Formula & Symmetry & Case & Theory & Remark & Result & expt. \\
\hline
Ca$_{2}$TiGeN$_{4}$ & #82 & (001) biaxial strain, ε = -1% & DFT (PBEsol) & - & lattice constant a 5.320 Å; lattice constant c 7.766 Å; density 3.879 g/cm³; mean distance to the nearest neighbour 2.006 Å; shortest distance from Ti to its first shell of neighbours 1.913 Å; longest distance from Ti to its first shell of neighbours 1.913 Å & - \\
strontium hydride chloride (SrHCl) & #194 & - & DFT (PBE) & - & mean electron effective mass 0.80 m_e & - \\
La$_{2}$LuScO$_{6}$ & #6 & - & MACE-MPA-0 (machine-learned potential) & without LO-TO splitting & highest zone-center phonon frequency 569 cm-1 & - \\
WMo2ReS8 & Pmm2 & +1.5% uniaxial strain along [001] & PBE+D3(BJ) & doubtful: the average over energy may be far from the value at the Fermi level itself, and can even change the other way & density of states within about 0.4 eV of the Fermi level 0.233 states/eV per atom & - \\
rock-salt cesium chloride & - & uniaxially strained by -0.5% along [111] & DFT (PBEsol) & - & energy relative to the unstrained cell 0.051 meV/atom; uniaxial stress, positive in tension -0.051 GPa & - \\
wurtzite magnesium selenide & #186 & - & PET-OMAD-S (machine-learned potential) & - & bulk modulus 49 GPa & MgSe (Fm-3m): bulk modulus 62.8 GPa (powder, energy-dispersive X-ray diffraction under pressure) \\
ordered Sc$_{0.5}$Al$_{0.5}$N & #156 & - & BLYP & doubtful: it includes the strain energy of another functional's geometry & formation energy -1.80 eV/atom & - \\
Ba2BiTaO6 & R-3 & +2% uniaxial strain along [0001] & DFT (PBEsol) & - & mean electron effective mass 0.48 m_e & - \\
RuCoNiSi6 & P3m1 & at 4.5 GPa & r2SCAN meta-GGA & - & volume 13.1 Å³/atom & - \\
scandium aluminate (ScAlO$_{3}$) & #161 & under 2.5 GPa & DFT (PBE) & - & volume 9.9 Å³/atom & ScAlO3 (Pnma) at ambient pressure: volume 9.30 Å³/atom (293 K, diffraction) \\
ordered VS$_{0.5}$Se$_{1.5}$ & #156 & - & vdW-DF-C09 & - & net magnetic moment 0.25 μB/atom & - \\
InSbTeSe & #46 & - & r2SCAN meta-GGA & - & volume 31.8 Å³/atom & - \\
Rb2ZnCuCl6 & P-3m1 & - & SevenNet-l3i5 (machine-learned potential) & - & lowest optical phonon at the zone centre (negative if imaginary) -46.64 cm⁻¹ & - \\
Ag$_{3}$Cu$_{3}$Sn$_{2}$ & #25 & - & DFT (PBEsol) & - & volume 16.1 Å³/atom & - \\
Li4PCl & R-3m & -3% biaxial strain in the (0001) plane & DFT (PBEsol) & doubtful & mean electronic relative permittivity 4.962; long-wavelength refractive index (mean over directions) 2.228 & - \\
ordered Si$_{0.5}$Ge$_{0.5}$ & #6 & (001) biaxial strain, ε = -1% & DFT (PBE) & - & energy relative to the unstrained cell 2.668 meV/atom; mean in-plane stress, positive in tension -1.952 GPa & - \\